Compound	Space group	Method	Mean atomic volume [A^3/atom]	measured
Mo(OH)3	P-1	GGA-PBE	8.4	-
MnO₂	I4/m	r²SCANh	11.1	volume 11.43 Å³/atom (diffraction)
NaCuCd₃S₄	R3m	r²SCANh	22.3	-
KCuMnF₆	P2/m	r2SCAN meta-GGA	13.9	-
KNaPdS2	Pmmn	r²SCAN+rVV10	21.4	-
Rb₂Mo₈O₂₅	C2/m	r²SCAN+rVV10	14.9	-
CsSc(SO₄)₂	P3̄	r2SCAN meta-GGA	16.4	-
Cu₉O₈	P1̄	r2SCAN meta-GGA	12.0	-